Simulation summary

Calculations on vanadium on the magnesium site in MgScGaO$_{4}$ (Imma) with r2SCAN with HSE06 band edges yield a transition level ε(3+/2+) measured from the VBM of 0.96 eV, a transition level ε(3+/2+) measured down from the CBM of 3.82 eV, a transition level ε(2+/+) measured from the VBM of 2.19 eV, a transition level ε(2+/+) measured down from the CBM of 2.58 eV, a transition level ε(+/0) measured from the VBM of 3.65 eV and a transition level ε(+/0) measured down from the CBM of 1.13 eV. With r2SCAN + SOC, we obtain for LaYCo$_{2}$Si$_{2}$ (P4mm) an orbital moment μ$_{L}$ of Co for spins parallel to the c axis of 0.040 μ_B and a m$_{orb}$(Co) for M ∥ [1 $\bar{1}$ 0] of 0.038 μ_B. Calculations on Y$_{5}$Co$_{2}$ (C2/c) with r²SCAN yield a Weiss constant θ of -154 K. Calculations on electrons as charge carriers in α-bismuth selenide with HSE06 + SOC yield a thermopower S with 1e+18 carriers/cm³ at 900 K of -52 μV/K. With HSE06 + SOC, we obtain for AsSe$_{2}$ (C2/m) a Seebeck coefficient α (undoped, direction of maximum σ, T = 900 K) of 58 μV/K. Calculations on RbAu$_{2}$Pb$_{2}$ (C2/m) with r²SCAN yield a zz component of the Au electric-field-gradient tensor in its principal axis system of 29.9 ×10²¹ V/m² and an asymmetry parameter η of the Au EFG tensor of 0.25. With r2SCAN with HSE06 band edges, we obtain for Cr on V's site in SrV2O6 (C2/m) (in the growth that favours it most) (remark: The perfect crystal gains by a distortion that a defect or a carrier set off in another calculation, so it is probably unstable at 0 K, and these numbers are for the undistorted form) a defect formation energy at the valence band maximum (q = +1) of -0.53 eV, a defect formation energy at the valence band maximum (q = 0) of 1.50 eV and a defect formation energy at the valence band maximum (q = -1) of 4.38 eV. With r2SCAN+rVV10 with HSE06 band edges, we obtain for Pnnm FeSe2(010) on R-3c ZnCO3(10-14) a hole barrier from FeSe$_{2}$ into ZnCO$_{3}$ of 2.83 eV and an electron barrier from ZnCO$_{3}$ into FeSe$_{2}$ of -1.46 eV. With HSE06 + SOC, we obtain for holes in CuInSeS (I212121) a largest ratio of power factor to scattering time at 300 K with a thermopower of at least 100 μV/K in magnitude of 14 ×10¹⁰ W/(m K² s). With r²SCAN, we obtain for Ba$_{2}$ScRhO$_{6}$ (Fm$\bar{3}$m) a spin wave stiffness parameter D$_{sw}$ of 383 meV Å² and an exchange constant A of 2.3 pJ/m. Calculations on RhPdAuSn (Pmmm) with r²SCAN yield a zz component of the Au electric-field-gradient tensor in its principal axis system of -17.2 ×10²¹ V/m², an asymmetry parameter η of the Au EFG tensor of 0.34, an Au NQCC (absolute value) of 227 MHz and a max. NQR freq. (Au) of 116 MHz. With r²SCAN, we obtain for CaPt$_{3}$AuB (P6/mmm) a zz component of the Pt electric-field-gradient tensor in its principal axis system of -21.4 ×10²¹ V/m², an asymmetry parameter η of the Pt EFG tensor of 0.52, a zz component of the Au electric-field-gradient tensor in its principal axis system of -28.1 ×10²¹ V/m², an asymmetry parameter η of the Au EFG tensor of 0.00, an Au NQCC (absolute value) of 371 MHz and a max. NQR freq. (Au) of 186 MHz. With r²SCAN, we obtain for the 197Au Mössbauer spectrum of YMg4Au2 (P42/mnm) an Au quadrupole splitting of 0.66 mm/s, a zz component of the Au electric-field-gradient tensor in its principal axis system of 5.85 ×10²¹ V/m² and an asymmetry parameter η of the Au EFG tensor of 0.66. Calculations on Sc2HfN2 (R-3m) with r²SCAN yield an interband contribution to ε$_{2}$ at 0.5 eV of 40, an interband contribution to ε$_{2}$ at 0.75 eV of 69, an interband contribution to ε$_{2}$ at 1 eV of 40, an interband contribution to ε$_{2}$ at 1.25 eV of 30, an interband contribution to ε$_{2}$ at 1.5 eV of 21 and an interband contribution to ε$_{2}$ at 2 eV of 12. With r2SCAN+rVV10 and r2SCAN, we obtain for ordered ZnTe$_{0.8}$Se$_{0.2}$ (P3m1) a h⁺ polaron eff. mass of 0.99 m₀. With G0W0 and the Wannier-Mott model, for the lowest exciton, which may be dark or indirect, we obtain for cubic ruthenium diselenide (on the r2SCAN structure) (remark: estimated for the indirect exciton, with the direct one at 0.99 eV, and with the binding by the Wannier–Mott model) a calculated optical bandgap of 0.74 eV. In experiments on it, the band gap is 0.9 eV. With G0W0 from r2SCAN, we obtain for K$_{3}$Cu$_{3}$Th$_{2}$S$_{7}$ (Cmcm) (on the r2SCAN structure) a calculated band gap of 2.67 eV. Experimentally, it has an optical gap of 2.49 eV (at an unstated temperature, by optical spectroscopy). With r2SCAN + SOC, we obtain for ZnSb$_{2}$ (P2$_{1}$/c) (remark: The undoped crystal's own electrons and holes change the coefficient by 10 μV/K or more up to 10¹⁸ per cm³ at 600 K and up to 10¹⁹ at 900 K, and the second set's often at heavier doping and lower temperature too. Those values hang on the gap, and on giving electrons and holes the same relaxation time. r2SCAN usually makes a gap too narrow. HSE06 gives these bands a gap of 0.80 eV) a S$_{undoped}$(900 K) of 21 μV/K. With r²SCAN, we obtain for CaYAg (I4mm) a volume of 29.2 Å³ per atom. Calculations on La$_{2}$Pt$_{3}$AuSn$_{4}$ (P$\bar{4}$m2) with r²SCAN yield a zz component of the Au electric-field-gradient tensor in its principal axis system of -9.44 ×10²¹ V/m² and an asymmetry parameter η of the Au EFG tensor of 0.00. With r²SCAN, we obtain for Sr$_{2}$LaRh (P4/nmm) a plasma energy of 2.13 eV, a root mean square (RMS) electron velocity on the Fermi surface of 3.64 ×10⁵ m/s, a resistivity–mean free path product (ρλ) of 44.2 ×10⁻¹⁶ Ω m², a minimum plasma frequency of 0.56 eV, a Drude plasma energy (maximum over directions) of 2.58 eV and a resistivity × MFP along the best axis of 30.3 ×10⁻¹⁶ Ω m². Calculations on NiPt$_{4}$Au (P4/mmm) with r²SCAN yield a zz component of the Au electric-field-gradient tensor in its principal axis system of -1.44 ×10²¹ V/m² and an asymmetry parameter η of the Au EFG tensor of 0.00. Calculations on a vanadium-on-tellurium antisite in BaV$_{2}$TeO$_{8}$ (P2$_{1}$/c) (in the growth that favours it most) with r2SCAN with HSE06 band edges yield a defect formation energy at mid-gap of 0.92 eV. Calculations on Ga2Te3 (Imm2) with r2SCAN+rVV10 yield a root-mean-square displacement of gallium atoms along a at 298 K of 0.124 Å, a u$_{rms}$(Ga) along b at 298 K of 0.117 Å, an rms thermal displacement of Ga atoms parallel to c at 298 K of 0.125 Å, a root-mean-square displacement of tellurium atoms along a at 298 K of 0.133 Å, a u$_{rms}$(Te) along b at 298 K of 0.115 Å and an rms thermal displacement of Te atoms parallel to c at 298 K of 0.117 Å. With r²SCAN, we obtain for CaTe3O8 (C2/c) an electron-polaron mass m$_{pol}$ of 0.79 m₀. With r2SCAN with HSE06 band edges, we obtain for a missing oxygen atom (Va$_{O}$) in Ag$_{2}$VO$_{2}$(AsO$_{4}$) (P$\bar{1}$) (site 2i at 0.4 0.62 0.31) (remark: further charges may be stable) a transition level ε(2+/0) measured from the VBM of 1.03 eV and a transition level ε(2+/0) measured down from the CBM of 1.88 eV. With r2SCAN + SOC, we obtain for electrons as charge carriers in WMo$_{2}$S$_{6}$ (P3m1) (remark: The undoped crystal's own electrons and holes change the coefficient by 10 μV/K or more up to 10¹⁸ per cm³ at 900 K, and the second set's often at heavier doping and lower temperature too. Those values hang on the gap, and on giving electrons and holes the same relaxation time. r2SCAN usually makes a gap too narrow. HSE06 gives these bands a gap of 1.45 eV) a highest power factor normalised by the relaxation time at 300 K of 23 ×10¹⁰ W/(m K² s), a highest power factor normalised by the relaxation time at 600 K of 48 ×10¹⁰ W/(m K² s) and a highest power factor normalised by the relaxation time at 900 K of 66 ×10¹⁰ W/(m K² s). Calculations on Au-197 Moessbauer spectrometry of Hf$_{3}$NiAu$_{2}$Al$_{3}$ (P$\bar{6}$2m) with r²SCAN yield an Au quadrupole splitting of -1.96 mm/s, a zz component of the Au electric-field-gradient tensor in its principal axis system of -18.5 ×10²¹ V/m² and an asymmetry parameter η of the Au EFG tensor of 0.00. With r2SCAN+rVV10, we obtain for Ac2Br5 (P21/m) a minimum Ac–Br interatomic distance of 3.11 Å. Calculations on Cs$_{4}$AgAuAs$_{2}$ (C2/m) with r2SCAN+rVV10 yield a zz component of the Au electric-field-gradient tensor in its principal axis system of -52.6 ×10²¹ V/m², an asymmetry parameter η of the Au EFG tensor of 0.01, an Au NQCC (absolute value) of 695 MHz and a max. NQR freq. (Au) of 348 MHz. With r2SCAN + SOC, we obtain for TiFe$_{4}$Ga$_{3}$ (Pmmm) a m$_{orb}$(Ti) for M ∥ b of -0.027 μ_B and an orbital moment μ$_{L}$ of Ti for spins parallel to the c axis of -0.024 μ_B. With HSE06 + SOC, we obtain for holes in Hf$_{2}$TlC MAX phase a highest power factor normalised by the relaxation time at 300 K of 1.3 ×10¹⁰ W/(m K² s), a highest power factor normalised by the relaxation time at 600 K of 3.5 ×10¹⁰ W/(m K² s) and a highest power factor normalised by the relaxation time at 900 K of 6.2 ×10¹⁰ W/(m K² s).